PET-OMat-S (machine-learned potential) gives TiZrSiGe (Pmm2, #25) a lowest optical phonon at the zone centre (negative if imaginary) of -54.28 cm⁻¹. SevenNet-l3i5+D3(BJ) (machine-learned potential) predicts that Ga4Se3S (P3m1, #156) ((0001)-plane biaxial strain: -3.6%, cell clamped out of plane) (remark: without LO-TO splitting) has a highest zone-center phonon of 328 cm⁻¹. Experiment gives unstrained Ga4Se3S (alloy, P-6m2) a highest zone-centre phonon of 324.9 cm⁻¹ (300 K, Raman scattering). MACE-MPA-0 (machine-learned potential) gives Nb3Ta2C2N3 (Amm2, #38) a shear modulus (Hill average) of 129.1 GPa, a Young's modulus (Hill average) of 342.9 GPa, a Poisson's ratio (Hill average) of 0.328, a longitudinal speed of sound in a polycrystal of 6.951 km/s, a transverse speed of sound in a polycrystal of 3.516 km/s and an elastic Debye temperature of 523.9 K. PET-MAD-S 1.6 (machine-learned potential) gives Co2Pt2GeSi3 (Pm, #6) (-1.2% isotropic strain within the (001) plane) a volume of 13.5 Å³ per atom.